MnFeP [P4/nmm] by GGA-PBE => volume 11.8 Å³/atom
CsCl-type RbBr [Pm-3m] by PET-MAD-S 1.6 (machine-learned potential) => volume 35.5 Å³/atom; vs experiment: RbBr (Fm-3m): volume = 40.65 Å³/atom (diffraction)